DFT results

| Formula | Symmetry | System | Theory | Computed E_g [eV] | measured |
|---|---|---|---|---|---|
| trigonal SnGeSi2S8 | P3, trigonal | - | PBE0@PBE | 2.56 | - |
| monoclinic Zr2TiPtSi4 | Pm, monoclinic | -1% (100) biaxial strain | r2SCAN meta-GGA | 0.00 | - |
| ZB InAs | - | -2% (001) biaxial strain | HSE06 hybrid DFT | 0.47 | unstrained InAs (zinc blende, F-43m): band gap = 0.42 eV |
| rhombohedral Li2TaNbO6 | R3, rhombohedral | +1.5% (10-10) biaxial strain | HSE06@PBE | 5.97 | - |
| Ga3AlO6 | R3 | +3% biaxial strain in the (0001) plane, other dimensions held | PBE0@PBE | 4.63 | Al0.5Ga1.5O3 (alloy, monoclinic beta, C2/m): band gap = 5.15 eV (film, XPS energy loss onset) |
| orthorhombic CaHgF4 | Cmmm, orthorhombic | - | PBE0 | 5.24 | - |
| tetragonal ordered InP0.5As0.5 | P-4m2, tetragonal | - | HSE06 hybrid DFT | 0.88 | - |
| tetragonal TiVZn6 | P4/mmm, tetragonal | uniaxial ε_[110] = +1.5%, ε_⊥ = 0 | GGA-PBE | 0.00 | - |
| orthorhombic ordered MoS1.5Te0.5 | Ima2, orthorhombic | lattice parameters set to Sn2S3Te values | GGA-PBE | 0.00 | - |
| tetragonal PbO | - | - | r2SCAN meta-GGA | 1.56 | band gap = 1.92 eV (α-PbO litharge, tetragonal) |
| orthorhombic ordered Sn0.5Si0.5O2 | Cmmm, orthorhombic | - | HSE03 | 3.69 | - |
| HfZr4C2N3 | Cm | -1.6% biaxial strain in the (001) plane | GGA-PBE | 0.00 | - |
| trigonal YGaAlN3 | P3m1, trigonal | lattice parameters set to InGaAlN3 values | r2SCAN meta-GGA | 2.24 | - |
| TaNbV3Mn | R3m | +2% biaxial strain in the (0001) plane | WC | 0.00 | - |
| cubic Ba2ZrTiO6 | Fm-3m, cubic | +1.6% biaxial strain parallel to (110), zero out-of-plane strain | HSE06 hybrid DFT | 3.76 | unstrained Ba2ZrTiO6 (alloy, Pm-3m): band gap = 3.3 eV (diffuse reflectance) |
| hexagonal ordered WSe0.5Te1.5 | P-6m2, hexagonal | P3m1-ordered, unlike-pair fraction 15% | HSEsol | 0.62 | - |
| YAl2InN4 | I-4m2 | - | HSE03 | 2.10 | - |
| cubic CaF2 | - | at 2.5 GPa | GGA-PBEsol | 7.46 | CaF2 (Fm-3m) at ambient pressure: band gap = 12.5 eV |
| orthorhombic CrAlF5 | Immm, orthorhombic | - | GGA-PBEsol | 0.00 | - |
| hexagonal ordered Sn0.5Si0.5C | P63mc, hexagonal | - | HSE06@PBE | 2.48 | - |
| tetragonal Bi2CdS4 | I-42d, tetragonal | at 8 GPa | HSE06 hybrid DFT | 1.13 | - |
| orthorhombic ordered Mg0.75Zn0.25O | Pmm2, orthorhombic | -0.75% (010) biaxial strain | HSE06@PBE | 3.73 | - |
| orthorhombic HfVSe4 | Cmmm, orthorhombic | +3% [100] uniaxial strain | HSE06 hybrid DFT | 0.00 | - |
| YAlO3 | R32 | - | B3LYP | 6.23 | - |